TaZrBa2O6 (No. 225) by DFT-PBEsol => volume 14.1 Å³/atom
Sc3SiC (No. 221) by DFT-r2SCAN => lowest optical phonon at the zone centre (negative if imaginary) 178.4 cm⁻¹
ScNa2SbS4 (No. 10) by DFT-PBEsol (remark: without LO-TO splitting) => highest zone-center phonon frequency 297 cm-1
Mo2HfO8 (No. 164), -3.6% equibiaxial strain in (0001) by HSE06+D3 => lowest optical phonon at the zone centre (negative if imaginary) -62.29 cm⁻¹
WHgO4 (No. 15) by DFT-r2SCAN => lattice constant b 6.073 Å, lattice constant c 5.145 Å, density 9.073 g/cm³, mean distance to the nearest neighbour 1.861 Å, β of the conventional cell 112.6 °, mean distance from W to its 4 nearest neighbours 1.842 Å; vs measured: a = 11.361, b = 6.013, c = 5.148 Å (neutron powder diffraction, on the paper's own axes), density 9.212 g/cm³ (monoclinic)
Al2W2S5O3 (No. 1) by DFT-HSE06 => volume 16.5 Å³/atom
Zr3HfO (No. 221) by DFT-r2SCAN => bulk modulus 137 GPa
Bi2SrLi4 (No. 166) by PET-OMAD-S (machine-learned potential) (remark: without LO-TO splitting) => highest zone-center phonon frequency 366 cm-1
ScInAl2N4 (R3m) by GAM (remark: without LO-TO splitting) => highest zone-center phonon frequency 663 cm-1
Pt (Fm-3m) by DFT-PBEsol => electron-phonon coupling constant λ 0.529, electrons' mean free path at 300 K 5.948 nm; vs measured: electron–phonon coupling constant 0.6 (empirical, from tunnelling, Tc and specific heat)
CuCaSr2 (No. 99) by DFT-HSE06 (remark: doubtful) => density of states within about 0.2 eV of the Fermi level 0.860 states/eV per atom, mean Fermi velocity 3.018 10⁵ m/s
Al4Fe5Si (No. 123) by TM (remark: doubtful: it includes the strain energy of another functional's geometry) => formation energy -0.39 eV/atom
CuZn2AlS4 (I-42m) by r2SCAN+D3(BJ)-ATM => hole mass (harmonic mean over directions) 0.767 m_e
Ag2ZnSnS4 (I-42m), +0.5% biaxial strain in the (110) plane by DFT-HSE06 => theoretical smallest direct gap 1.383 eV, energy relative to the unstrained cell 0.370 meV/atom, mean in-plane stress, positive in tension 0.514 GPa
Sn3TiC4 (No. 160) by PET-OMat-S (machine-learned potential) => formation energy 0.55 eV/atom
RhHgTlI6 (No. 149) by revPBE0 => volume 42.7 Å³/atom
L12 PtNi3 (Pm-3m), +1.5% biaxial strain in the (001) plane, other dimensions held by DFT-PBEsol => lowest optical phonon at the zone centre (negative if imaginary) 148.2 cm⁻¹
AlLiSiO4 (No. 82) by SCAN+rVV10 => formation energy -3.10 eV/atom; vs measured: AlLiSiO4 (eucryptite): formation enthalpy -2123.3 kJ/mol (298.15 K)
Na2CsSb (No. 166) by DFT-PBEsol => elastic constant C13 2.48 GPa, elastic constant C33 9.44 GPa, elastic constant C44 6.27 GPa, Poisson's ratio (Hill average) 0.171, longitudinal speed of sound in a polycrystal 2.616 km/s, transverse speed of sound in a polycrystal 1.649 km/s
BiInO2 (No. 194), -1.2% equibiaxial strain in (11-20) by DFT-HSE06 => lowest optical phonon at the zone centre (negative if imaginary) 35.30 cm⁻¹
La4Ni3O8 (I4/mmm) by DFT-r2SCAN => formation energy -2.71 eV/atom
Ta3HfSi2 (No. 42) by DFT-PBEsol => bulk modulus 205 GPa
AlInNa2SeS3 (No. 1) by DFT-PBEsol => volume 25.0 Å³/atom
ZnMgSSe (No. 160), -2.4% equibiaxial strain in (10-10) by optB86b-vdW+U => theoretical smallest direct gap 2.076 eV
Zn4S3Te (No. 160) by DFT (LDA) => volume 20.6 Å³/atom
Cd4CsP2As (No. 123) by SG4 (remark: without LO-TO splitting) => highest zone-center phonon frequency 259 cm-1
Cd4SSe3 (No. 6), +1.6% equibiaxial strain in (001) by DFT-r2SCAN (remark: without LO-TO splitting) => highest zone-center phonon frequency 255 cm-1
CdZnZrY (No. 139) by vdW-DF-cx => theoretical band gap 0.00 eV
NiNb5 (No. 65), +1% equibiaxial strain in (001) by DFT-HSE06 => volume 16.8 Å³/atom; vs measured: unstrained NiNb5 (Fd-3m): volume 16.44 Å³/atom (diffraction)
TaBiSrBaO6 (No. 8) by MACE-MPA-0 (machine-learned potential) (remark: doubtful: the cell and its end members may not have kept one structure) => energy of mixing from Ba2BiTaO6 and Sr2BiTaO6 in the C2/m structure 6.223 meV/atom
BaBiAsO6 (P312) by DFT-r2SCAN => lowest optical phonon at the zone centre (negative if imaginary) 90.63 cm⁻¹, mean electronic relative permittivity 3.810, long-wavelength refractive index (mean over directions) 1.952, birefringence (extraordinary less ordinary index) -0.279
Al2CO (No. 166), under an applied pressure of 3 GPa by DFT-r2SCAN => volume 9.7 Å³/atom